Calculated properties

crystal; symmetry; system; observed; functional; remark; volume [Å³ per atom]
Sn3Ge4Si5; P3m1; -0.5% biaxial strain in the (0001) plane; -; PBEsol; -; 24
anti-CdI2-type Ti2O; P-3m1; -; -; PBE; -; 12
Ag3LiCl2Br2; R-3m; under 1 GPa; -; MACE-MPA-0 (machine-learned potential); -; 22
CuIn2; Amm2; under 0.5 GPa; -; PBE; -; 23
PtHg4; Im-3m; -; volume = 23.67 Å³/atom (diffraction); r2SCAN; -; 25
W2RuAl5; P4/mmm; -; -; LDA; -; 14
Mn3SnC; Pm-3m; +1.2% (111) biaxial strain; -; MACE-MPA-0 (machine-learned potential); -; 13
CuAu-ordered Ga2SbAs; -; -0.8% (110) biaxial strain; -; PBE; -; 27
In2Al2N3P; Pmm2; uniaxial strain ε = +1.5% along [100]; -; LDA; -; 15
MgZnO2; P3m1; uniaxial strain ε = +1.5% along [0001]; -; rigid-ion Morse (force field); -; 12
VNbCN; P3m1; +1.5% (0001) biaxial strain; -; SCAN; -; 10
Mn; Im-3m; -; Mn (I-43m): volume = 12.21 Å³/atom (298 K, diffraction); PBE; not the ground state; 11
SiCO4; P21; +1.6% biaxial strain in the (010) plane; -; PBEsol; -; 11
β-Si3N4; P6_3/m; -; volume = 10.39 Å³/atom (200 K, diffraction); r2SCAN; -; 10
NiAs-type ZrTe; -; -; volume = 22.49 Å³/atom (diffraction); revPBE; -; 24
Eu2CoSi2O7; P-42_1m; -; -; PBE+U; -; 14
GaAl3O6; R-3; +1% biaxial strain in the (0001) plane; -; LDA; -; 9
CaF2-type NiSi2; -; -1.5% (111) biaxial strain; unstrained NiSi2 (Fm-3m): volume = 13.17 Å³/atom (diffraction); PBEsol; -; 13
Sn3Sb2; Pn-3m; -1% (001) biaxial strain; -; PBE; -; 38
PdRu2Si3; P4mm; -; -; LDA; -; 13
Ca3Zr2O7; I4/mmm; -; -; PBEsol; -; 14
K3IBr2; P-3m1; -; -; MACE-MPA-0 (machine-learned potential); -; 41
Sn4SSeTe2; Pm; -; -; rev-vdW-DF2; -; 30
ScZn2Te3F; P-6m2; -; -; optB88-vdW; -; 22
Hf3ZrCN3; I4mm; -; -; PBE; -; 12
Li4CS6O; P31m; -; -; PBE+D3; -; 15
WSSe; R3m; at 2 GPa; -; PET-MAD-S 1.6+D3(BJ) (machine-learned potential); -; 18
cubic BaTiO3; -; -; volume = 13.14 Å³/atom (298 K, diffraction); r2SCAN+rVV10; -; 13
Ta2NbVO10; Pm; -; -; PET-OMat-S (machine-learned potential); -; 14
In; R-3m; -; In (I4/mmm): volume = 25.49 Å³/atom (diffraction); SevenNet-l3i5 (machine-learned potential); doubtful: it relaxed to a cell whose proportions differ from the given one's by over 8%; 28
Hf4CrCN4; R3m; -; -; SevenNet-l3i5 (machine-learned potential); -; 11
ScSn2BiO6; Imm2; -; -; PBE; -; 15